Crystal; Space group; Case; Theory; Remark; Result; measured
rhombohedral Sb2Te3; R-3m; -; DFT-r2SCAN; -; V/N 34.2 A^3/atom; volume 31.24 Å³/atom (diffraction)
monoclinic Mo3Bi2O12; P2_1/c, monoclinic; -; PBE+D3; "D3 may have made this false; it relaxed far from the starting structure"; high-frequency dielectric constant ε∞ 5.29; -
Re3B; Cmcm; -; DFT-r2SCAN; from a calculation that gave no moduli; "stiffness matrix element C11 622 GPa; stiffness matrix element C12 282 GPa; stiffness matrix element C13 279 GPa; stiffness matrix element C33 594 GPa; stiffness matrix element C44 -21.8 GPa; stiffness matrix element C66 243 GPa"; -
rock-salt SrSe; -; -; PBE+D3; -; cell parameter a 6.213 Å; a = 6.23 Å (cF8)
ZnO; -; r2SCAN-optimized structure; HSE06 with spin-orbit coupling; -; calculated lowest direct bandgap 2.52 eV; band gap 3.4 eV (0 K)
orthorhombic NbCuCs2Se4; Fddd, orthorhombic; at the r2SCAN+rVV10 geometry; LC-ωPBE; -; calculated lowest direct bandgap 7.56 eV; -
szomolnokite (FeSO4·H2O); C2/c; -; DFT-PBEsol; -; "stiffness matrix element C33 70.0 GPa; stiffness matrix element C44 25.2 GPa; stiffness matrix element C66 29.7 GPa"; -
CsCl-type TlBr; -; -; DFT-PBE; -; cell parameter a 4.052 Å; a = 3.97 Å (cubic)